La-Pt-Cu-Pd compound La₄PtCu₂Pd (Pmm2, #25) by HSE => N(E) within ~0.2 eV of EF 0.745 states/eV per atom
ordered Nb₂W₂.₅Mo₀.₅ (P4/mmm, #123) by PET-OMat-S (machine-learned potential) => lowest ω_opt(Γ) (< 0 if imaginary) 45.01 cm^-1
magnesium scandium zirconium oxide (MgSc₂ZrO) (P4/mmm, #123) by RPA@r²SCAN => formation energy from the elements -1.22 eV per atom
titanium aluminum nitride (TiAlN₂) (Pmma, #51) by r²SCAN-L => N(E) within ~0.4 eV of EF 0.429 states/eV per atom
plutonium cobalt carbide (PuCoC₂) (Amm2, #38), biaxially strained by +0.75% in the (001) plane by GGA-PBEsol => magnetic moment per atom 1.19 μ_B/atom
barium cobalt oxide (BaCoO₂) (Cmme, #67) by TM => magnetic moment per atom 0.00 μ_B/atom
Pb2MgCdSn2Se6 (C2), -1.5% biaxial strain in the (010) plane by BEEF-vdW => calculated minimum direct band gap 0.362 eV
C7H10NO5P (P-1), at 2 GPa by PET-OMAD-S+D3(BJ) (machine-learned potential) (remark: without LO-TO splitting) => highest Γ-point phonon frequency 3156 cm^-1
Ta-W-Rh-Ni compound TaWRh₄Ni₂ (P1, #1) by PET-OMat-S (machine-learned potential) => maximum phonon frequency at Γ (simulation cell) 267.1 cm^-1, configurational energy (Amm2 ordering taken as zero) 3.028 meV per atom
Mo-Fe-Ir-Pb compound MoFeIrPb (R3m, #160) by PET-OMat-S (machine-learned potential) => formation energy from the elements 0.50 eV per atom
SmCr2Si2 (I4/mmm) by GGA-PBEsol => cell volume per atom 15.7 Å3/atom
Ta-V-Mn compound TaVMn (Imma, #74) by SevenNet-l3i5 (machine-learned potential) => cell volume per atom 14.3 Å3/atom
chromium zinc nitride (Cr₂ZnN) (P6₃/mmc, #194) by optB88-vdW => N(E) within ~0.2 eV of EF 0.714 states/eV per atom, shear modulus (VRH average) 87.29 GPa, E_Hill 224.0 GPa, elastic stiffness coefficient c11 261.5 GPa, elastic stiffness coefficient c12 68.18 GPa, elastic stiffness coefficient c13 158.2 GPa
BiI₄Te₂ (P1̄, #2) by rev-vdW-DF2 => cell volume per atom 42.2 Å3/atom
rhombohedral Bi (R-3m), +0.75% uniaxial strain along [11-20] by r²SCAN (remark: doubtful: the k-mesh, or the interpolation on it, may be too coarse) => N(E) within ~0.2 eV of EF 0.071 states/eV per atom
ordered Ba₀.₅Sr₀.₅Nb₂O₆ (P2/m, #10) by HSE => calculated band gap 4.09 eV [measured: Ba0.5Sr0.5Nb2O6 (alloy, P4bm): band gap 3.4 eV (indirect, with tail to 2.6 eV, photoelectrolysis quantum efficiency)]
CaFeOS (Cmc2₁, #36) by r²SCAN => largest single-site spin moment (m_max) 3.322 μ_B
Au-Cu-Ni compound Au₉CuNi₂ (Cmmm, #65), cell parameters taken from Au₉CuAg₂ by GGA-PBEsol => calculated band gap 0.00 eV
CsCl-type SbU by rVV10 => cell volume per atom 27.0 Å3/atom [measured: SbU (Fm-3m): volume 29.45 Å³/atom (diffraction)]
OPt₂Se (P4/mmm, #123) by GGA-PBEsol => elastic stiffness coefficient c44 -5.84 GPa
silver aluminum selenide (AgAl₂Se₄) (P4̄2m, #111) by DFT-LDA => lowest ω_opt(Γ) (< 0 if imaginary) 61.73 cm^-1
CsCl-type RuV, under uniaxial strain of +1.2% in the [111] direction by r²SCAN => cell volume per atom 13.4 Å3/atom [measured: unstrained RuV (Pm-3m): volume 13.37 Å³/atom (diffraction)]
BaSiBi2 (Cmcm) by DFT-LDA => formation energy from the elements -0.34 eV per atom
Au₄BiIn₂Sb (Fmmm, #69) by GGA-PBEsol => cell volume per atom 23.1 Å3/atom